crystal, space group, system, method, remark, highest optical phonon frequency at Γ [cm^-1], experiment
AuS2Cl, C2221, on the lattice of AuS2Br, HSE06+D3, without LO-TO splitting, 665, -
TiV2Rh9, #164, -, HSE06, without LO-TO splitting, 286, -
Y6WO12, R-3, -1.2% uniaxial strain along [0001], PBEsol, without LO-TO splitting, 792, -
AuGeP, #160, -, BEEF-vdW, without LO-TO splitting, 429, -
TiIr7, #225, "under biaxial strain of +2% in the (001) plane, other dimensions fixed", PBEsol, without LO-TO splitting, 195, -
IrGaS, #31, -, PET-OMat-S (machine-learned potential), without LO-TO splitting, 417, -
Ba2CaSeO6, Fm-3m, -, PBEsol, without LO-TO splitting, 705, -
Ta7Al, #65, -, PBEsol, without LO-TO splitting, 307, -
2H-TaS2, P63/mmc, -1.5% uniaxial strain along [11-20], rVV10, without LO-TO splitting, 385, "unstrained TaS2 (2H, P63/mmc): highest zone-centre phonon 404 cm⁻¹ (single crystal, 300 K, Raman spectroscopy)"
GaBrI2, #8, -, PET-OMAD-S+D3(BJ) (machine-learned potential), without LO-TO splitting, 290, -
Ca3In2Ge, Cmmm, -, HSE06, without LO-TO splitting, 203, -
PtAgIn6, #187, -, PET-OMAD-S (machine-learned potential), without LO-TO splitting, 152, -